Simulation summary

Task: estimate the r²SCAN+rVV10 result for V2O5 (Pnma, No. 62).
Answer: V/N 12 Å^3/atom
Experimentally, V2O5 (Pmmn) has a volume of 12.65 Å³/atom (diffraction).

Task: estimate the r2SCAN result for Ti2TaC3 (Pnma).
Answer: V/N 10 Å^3/atom

Task: estimate the HSE06 result for CaO3 (Aea2, No. 41).
Answer: V/N 12 Å^3/atom

Q: What does r2SCAN give for tetragonal BaO2 (I4/mmm)?
A: The V/N is 17 Å^3/atom.
Experiment gives it a volume of 16.52 Å³/atom (diffraction).

Task: estimate the r2SCAN result for BaSrAuSi3 (Fmmm, No. 69).
Answer: V/N 25 Å^3/atom

Task: estimate the r²SCAN+rVV10 result for Ge2TeS (P21/m).
Answer: V/N 25 Å^3/atom

Q: What does r2SCAN give for TbZnSn2 (P4/nmm, No. 129)?
A: The V/N is 23 Å^3/atom.

Q: What does r2SCAN give for Ag2MgSiSeS3 (Cm, No. 8)?
A: The V/N is 22 Å^3/atom.

Q: What does r2SCAN give for FeSn4 (P4/mmm, No. 123) (treated as non-magnetic)?
A: The V/N is 23 Å^3/atom.

Q: What does r2SCAN give for L10 MnAl?
A: The V/N is 14 Å^3/atom.

Task: estimate the r²SCAN+rVV10 result for Ba5CrN5 (C2/m).
Answer: V/N 24 Å^3/atom

Task: estimate the r2SCAN result for Ho4NiGa12 (Im-3m).
Answer: V/N 18 Å^3/atom

Q: What does r2SCAN give for Sc3Se4 (R-3m)?
A: The V/N is 24 Å^3/atom.

Q: What does r2SCAN give for Fe2Al3Si (Fd-3m, No. 227)?
A: The V/N is 13 Å^3/atom.

Task: estimate the rev-vdW-DF2 result for SrBiO2I (Cmcm).
Answer: V/N 23 Å^3/atom
Experimentally, it has a volume of 22.80 Å³/atom (diffraction).

Task: estimate the r²SCAN0 result for Ba3GeO5 (I4/mcm).
Answer: V/N 17 Å^3/atom

Task: estimate the r²SCAN+rVV10 result for Ga2SeS (P-6m2, No. 187).
Answer: V/N 23 Å^3/atom

Q: What does r²SCAN+rVV10 give for Zr5Ge2Bi2 (Cmce, No. 64)?
A: The V/N is 22 Å^3/atom.

Q: What does r2SCAN give for Li6TaNbTe8 (P-4m2, No. 115)?
A: The V/N is 37 Å^3/atom.

Q: What does r2SCAN give for Hg2ZnSe3 (Imm2, No. 44)?
A: The V/N is 27 Å^3/atom.

Q: What does r2SCAN give for Fe3Pd8 (C2/m)?
A: The V/N is 14 Å^3/atom.

Task: estimate the r2SCAN result for Y5Sb4S (I4/m).
Answer: V/N 28 Å^3/atom

Task: estimate the r2SCAN result for Zr6Co2N (P21/c, No. 14).
Answer: V/N 18 Å^3/atom

Q: What does r2SCAN give for Gd2CI (P63/mmc, No. 194)?
A: The V/N is 24 Å^3/atom.

Q: What does r2SCAN give for AcVO3 (Pm-3m, No. 221)?
A: The V/N is 12 Å^3/atom.

Task: estimate the r²SCAN+rVV10 result for K2WSe4 (Pnma, No. 62).
Answer: V/N 31 Å^3/atom

Task: estimate the r2SCAN result for Sc2NiPt (Fm-3m, No. 225).
Answer: V/N 17 Å^3/atom

Q: What does HSE06+D3 give for SiSe2 (I-42d, No. 122)?
A: The V/N is 24 Å^3/atom.
In the lab, SiSe2 (Ibam) shows a volume of 28.25 Å³/atom (diffraction).

Q: What does r2SCAN give for Zn4B6O12Se (I-43m, No. 217)?
A: The V/N is 10 Å^3/atom.
In the lab, it shows a volume of 9.86 Å³/atom (240 K, diffraction).

Task: estimate the r²SCAN0 result for spinel ZnIn2O4.
Answer: V/N 12 Å^3/atom

Task: estimate the HSE06 result for spinel Mg2SiO4.
Answer: V/N 9 Å^3/atom
Measurements on Mg2SiO4 (Fd-3m) find a volume of 9.36 Å³/atom (diffraction).

Q: What does r²SCAN+rVV10 give for Ag3SnTe4 (I-42m, No. 121)?
A: The V/N is 32 Å^3/atom.